First-principles data

* VCoSi [F-43m], +3% biaxial strain in the (001) plane: PBEsol (remark: doubtful) total (electronic + ionic) dielectric constant 45.4
* scheelite-type yttrium arsenate: PBEsol total (electronic + ionic) dielectric constant 13.4
* wurtzite zinc sulfide, -2.4% biaxial strain in (0001), no Poisson relaxation: PBEsol total (electronic + ionic) dielectric constant 8.4 [lab value: unstrained ZnS (sphalerite, F-43m): static permittivity 8.3 (at 10^12 Hz)]
* tetragonal lead titanate [P4mm, #99], +2% biaxial strain in (001), no Poisson relaxation: PBEsol (remark: doubtful) total (electronic + ionic) dielectric constant 109.9 [lab value: unstrained PbTiO3 (tetragonal perovskite, P4mm): static permittivity 200 (298 K)]
* rock salt thallium bromide: PBEsol total (electronic + ionic) dielectric constant 18.5 [lab value: TlBr (Pm-3m): static permittivity 30.6 (290 K)]
* corundum (alumina), (0001)-plane biaxial strain: -2.4%: PBE total (electronic + ionic) dielectric constant 9.9 [lab value: unstrained Al2O3 (α, R-3c): static permittivity 10 (ceramic)]
* w-boron nitride [P6₃mc, #186], +3% strain along the [0001] axis, no transverse cell relaxation: LDA total (electronic + ionic) dielectric constant 6.9 [lab value: unstrained BN (phase not stated): static permittivity 4 (ceramic, hot-pressed, approximate)]
* Zn₅S₂Se₂Te [I4̄m2, #119], [001] axis strained uniaxially by +1%: PBEsol (remark: doubtful) total (electronic + ionic) dielectric constant 10.5
* HfZrO4 [P-4m2]: PBE (remark: doubtful) total (electronic + ionic) dielectric constant 137.7 [lab value: Hf0.5Zr0.5O2 (orthorhombic Pca2_1 (ferroelectric), Pca21): static permittivity 32 (film, 10 nm, 300 K, capacitance-electric field measurement)]
* ordered Al₀.₇₅In₀.₂₅P [P4̄3m, #215], using the InGa₃P₄ cell parameters: PBEsol total (electronic + ionic) dielectric constant 11.2
* HfZrS4 [P21/m]: PBE (remark: doubtful) total (electronic + ionic) dielectric constant 18.6
* ZnSiN₂ (zinc silicon nitride) [R3m, #160]: PBE+D3(BJ) (remark: doubtful) total (electronic + ionic) dielectric constant 10.8